{"formula": "Pb3SSe2SnTe", "sg": "Pmm2, #25", "xc": "DFT-PBEsol", "energy difference ΔE with respect to the Pmmm ordered configuration [meV atom⁻¹]": 5.658}
{"formula": "Cl4PbSn", "case": "two-dimensional crystal, εxx = +4%, other strain components zero, x ∥ shortest lattice vector", "xc": "DFT-PBE", "valence band maximum below the vacuum level [eV]": 6.8}
{"formula": "Cu3Bi", "sg": "Fm-3m", "xc": "DFT-PBEsol", "N(E) within ~0.2 eV of EF [states/eV per atom]": 0.339, "⟨vF⟩ [10⁵ m/s]": 7.819}
{"formula": "Ge2N8Si3Sn", "sg": "Pm, #6", "case": "pressurized to 5 GPa", "xc": "SCAN", "CBM effective mass [m₀]": 0.38}
{"formula": "AlB2-type B2Y", "case": "under uniaxial strain of -3% in the [11-20] direction", "xc": "DFT-PBEsol", "lowest optical phonon frequency at Γ (imaginary shown as negative) [1/cm]": 355.0}
{"formula": "TaSi", "sg": "Cmmm", "xc": "DFT-PBE", "N(E) within ~0.2 eV of EF [states/eV per atom]": 0.415, "⟨vF⟩ [10⁵ m/s]": 8.206}
{"formula": "CuIInP", "sg": "I212121, #24", "case": "under +3% shear between [010] and [001]", "xc": "revPBE", "remark": "doubtful: the differences between the cells may be largely numerical noise or rounding", "CBM effective mass [m₀]": 0.07}
{"formula": "C3NZr4", "sg": "R-3m, #166", "xc": "DFT-PBEsol", "calculated band gap Eg [eV]": 0.0}
{"formula": "Ge2Nb", "sg": "I4/mmm, #139", "case": "MoSi2-type starting geometry", "xc": "SCAN", "remark": "doubtful: it includes the strain energy of another functional's geometry", "total energy with respect to the Fddd structure [meV atom⁻¹]": 22.91}
{"formula": "La5O9Y", "sg": "P3m1, #156", "xc": "MACE-MPA-0 (machine-learned potential)", "Hill shear modulus [GPa]": 28.01, "VRH Young's modulus [GPa]": 77.46, "stiffness matrix element C11 [GPa]": 182.9, "stiffness matrix element C12 [GPa]": 119.8, "stiffness matrix element C13 [GPa]": 75.72, "stiffness matrix element C33 [GPa]": 124.8}
{"formula": "AlGaNP", "sg": "Pmm2, #25", "case": "+2% (001) biaxial strain", "xc": "AM05", "remark": "doubtful", "N(E) within ~0.2 eV of EF [states/eV per atom]": 0.022}
{"formula": "orthorhombic MgN2Si", "case": "+2% (010) biaxial strain", "xc": "DFT-PBEsol", "unit-cell parameter a [Å]": 5.382, "cell length b [Å]": 6.367, "lattice parameter c [Å]": 5.094, "crystal density [g/cc]": 3.060, "mean NN distance [Å]": 1.836, "shortest Mg–X distance (X in the first shell) [Å]": 2.082, "expt.": "MgN2Si (Pna21): a = 5.282, b = 6.459, c = 4.986 Å (293 K, powder XRD, on the paper's own axes); unstrained MgN2Si (Pna21): density = 3140 kg/m³ (ceramic, 300 K)"}